Computed values

| formula | space group | case | measured | method | remark | volume [Å³ per atom] |
|---|---|---|---|---|---|---|
| NbBS | R-3m, no. 166 | - | - | r2SCAN+D3(BJ) | - | 13.9 |
| Cd3BeSeTe3 | R3m, no. 160 | - | - | HSE | - | 30.7 |
| half-Heusler PtScSb | F-43m, no. 216 | -1% biaxial strain in the (110) plane | - | r²SCAN | - | 21.1 |
| rocksaline MoMgN2 | - | +3% biaxial strain in the (10-10) plane | unstrained MoMgN2 (P63/mmc): volume 9.68 Å³/atom (298 K, diffraction) | GGA-PBEsol | - | 10.0 |
| Ti2As3S | P4mm | - | - | GGA-PBEsol | - | 16.3 |
| ScHBrI | R3m, no. 160 | - | - | rVV10 | - | 21.9 |
| Ga6Se5S | P3m1, no. 156 | +1.6% uniaxial strain along [1-100] | - | r2SCAN+D3(BJ) | - | 24.2 |
| alpha-GaAgO2 | R-3m, no. 166 | +3% uniaxial strain along [1-100] | unstrained GaAgO2 (Pna21): volume 13.59 Å³/atom (293 K, diffraction) | GGA-PBEsol | - | 12.1 |
| Ag2BaSi2 | I4/mmm, no. 139 | - | - | HSE12s+SOC | - | 22.0 |
| Ti2NbZrN4 | Pmm2, no. 25 | - | - | r²SCAN | - | 10.4 |
| Al3ScGeO8 | Cm, no. 8 | - | - | GGA-PBEsol | - | 10.7 |
| LiO | C2/m, no. 12 | - | LiO (P63/mmc): volume 8.37 Å³/atom (diffraction) | r2SCAN+D4 | - | 8.7 |
| CdSiPBi | I212121 | - | - | r²SCAN | - | 26.7 |
| Sn2ScY | Amm2, no. 38 | - | - | r²SCAN | - | 25.7 |
| ZrRu2Sn | Fm-3m | -0.5% biaxial strain in the (001) plane | - | r²SCAN | - | 16.5 |
| Ga6ScY2 | P6/mmm, no. 191 | - | - | TM | doubtful: it relaxed to a cell whose proportions differ from the given one's by over 8% | 19.1 |
| NiPt | R-3m, no. 166 | - | - | HISS | - | 13.5 |
| Au3SbSe4 | I-42m, no. 121 | - | - | r2SCAN+SOC | - | 26.8 |
| Pd3Cu2Ag | P-3m1 | - | - | DFT-LDA | - | 13.5 |
| Mg2CdO3 | P-3m1 | - | - | DFT-LDA | - | 10.2 |
| open-framework Si (Si24) | - | +1% biaxial strain in the (010) plane | unstrained Si (Fd-3m): volume 20.02 Å³/atom (diffraction) | SCAN+rVV10 | - | 21.8 |
| OsLaSi3 | I4mm, no. 107 | - | - | GGA-PBEsol | - | 17.9 |
| BaMgPH | P63mc | -2% biaxial strain in the (0001) plane | - | HSE | - | 22.4 |
| CuHg2GaS4 | I-4 | - | - | HSE | - | 22.2 |